Calculated properties

When Co3S4 [Fd-3m] (-0.8% uniaxial strain along [001]) is calculated with RPBE, the average volume per atom is 14.9 Å^3/atom. Experiment gives unstrained Co3S4 (Fd-3m) a volume of 14.91 Å³/atom (diffraction). When Al4PAs2Sb [Cm] is calculated with DFT-PBE, the average volume per atom is 24.5 Å^3/atom.